Simulation summary

According to MACE-MPA-0 (machine-learned potential), a neutral Te-on-Cd antisite (site 3 of 4) in Cd2Zn2Se3Te (Pm) (32-atom cell, from the pure elements) has an energy of formation of 2.39 eV.

At the DFT-PBEsol level, Cr2Co5Ni (I4/mmm, #139) (remark: doubtful) shows a magnetic moment of 0.08 Bohr magnetons per atom.

At the AM05 level, SrNiSnSi (Pm, #6) (remark: doubtful: it includes the strain energy of another functional's geometry) shows a ΔE_mix vs. Cmcm SrNiSi2 and Cmcm SrNiSn2 of 57.18 meV/atom.

According to EAM (force field), the Fe4Pt2Pd3(100) surface (C2/m, #12) (16.0 Å thick layer) has a surface energy γ of 2.31 J m-2.

According to sX-LDA, the Ba2GeBi2(010) surface (C2/m, #12) (6.9 Å thick layer) has a valence band maximum below the vacuum level of 3.28 eV.

At the PBEsol+DMFT level, Hf2Zr3NbN6 (P4mm, #99) shows a max. long-lived d moment (PM state) of 0.120 μB and a max. d-shell μ_inst of 1.613 μB.

According to TASK, Ti substituting for In (site 1 of 3) in ScIn3S6 (R3) (1 in 12) has a net spin magnetisation per cell of 1 μB and a maximum site-projected spin moment of 0.869 μB.

According to r2SCAN+D3(BJ), 1T-hafnium diselenide has an electron band mass of 0.49 m0.

According to DFT-r2SCAN, Co4PdNi (P3m1, #156) has a bulk elastic modulus of 208 GPa.

According to DFT-r2SCAN, a neutral W vacancy in Ta2W2VC5 (I4/mmm) (50-atom cell) has a mean outward NN displacement Δr around the defect of 0.006 Å and a largest host-atom relaxation distance of 0.213 Å.

According to DFT-r2SCAN, Ga5As2Sb3 (Cm, #8) has a unit-cell edge length a of 13.93 Å, a unit-cell parameter b of 4.214 Å, a lattice constant c of 10.31 Å, a D_calc of 5.447 g/cm3, a mean NN distance of 2.538 Å and a conventional-cell β of 119.5 deg.

According to HSE06+D3(BJ), a magnesium-for-bismuth substitution (Mg_Bi) in tetradymite Bi2Te2S (1 in every 14 substituted) has a calculated largest gap near EF of 0.671 eV and a calculated electronic gap between occupied and empty levels of 0.000 eV. When undoped Bi2Te2S (R-3m) is measured, the band gap is 0.22 eV (polycrystal, from the Seebeck coefficient against temperature).

At the r2SCANh level, GaAl5N3P3 (P3m1, #156) (remark: doubtful: the cell isn't fully relaxed) shows a calculated largest gap near EF of 0.378 eV and a calculated electronic gap between occupied and empty levels of 0.378 eV.

At the HSE12 level, an antimony-for-phosphorus substitution (Sb_P) in Ga3AlPAs3 (P3m1, #156) (1 in every 4 substituted) shows a calculated largest gap near EF of 1.806 eV and a calculated electronic gap between occupied and empty levels of 1.806 eV.

According to DFT-HSE06, BiAlF6 (R-3) has a calculated largest gap near EF of 7.171 eV and a calculated electronic gap between occupied and empty levels of 7.171 eV.

At the DFT (LDA) level, a neutral Se-on-S antisite in TaW3S2Se6 (P-6m2) (48-atom cell, from the pure elements) (remark: doubtful: it includes the strain energy of another functional's geometry) shows an energy of formation of 0.45 eV.